r2SCAN gives HfPtZn [Cmcm, orthorhombic] a K_0 of 172 GPa.

r2SCAN predicts that MnCo [Cmmm, orthorhombic] has a K_0 of 152 GPa.

r2SCAN predicts that BaCu2In [R-3m, rhombohedral] has a K_0 of 49 GPa.

r2SCAN predicts that CaIr3Ga2 [P6/mmm, hexagonal] has a K_0 of 173 GPa.

r2SCAN predicts that WMnFe [R-3m] has a K_0 of 202 GPa.

r2SCAN predicts that La2IrPdAs2O2 [P-4m2, tetragonal] has a K_0 of 94 GPa.

r2SCAN predicts that BaRu2O6 [Pbam, orthorhombic] has a K_0 of 146 GPa.

r²SCAN+rVV10 gives Sr4Bi2O [I4mm, tetragonal] a K_0 of 40 GPa.

r2SCAN predicts that YRhSn [P-62m, hexagonal] has a K_0 of 116 GPa.

r2SCAN predicts that CaFeAuP [P4/nmm] has a K_0 of 77 GPa.

r2SCAN gives CrAl3 [I4/mmm] a K_0 of 102 GPa.

r2SCAN gives SrBi4Si3O13 [P63] a K_0 of 77 GPa.

r2SCAN predicts that RhPtSn [P6_3/mmc, hexagonal] has a K_0 of 201 GPa.

r2SCAN gives Cu5SnAs [P4/mmm, tetragonal] a K_0 of 118 GPa.

r2SCAN predicts that Sr5O4 [I4/m, tetragonal] has a K_0 of 68 GPa.

r2SCAN predicts that rock salt zirconium mononitride [Fm-3m, cubic] has a K_0 of 264 GPa. Experimentally, ZrN (Fm-3m) has a bulk modulus of 216 GPa (single crystal, from measured single-crystal elastic constants).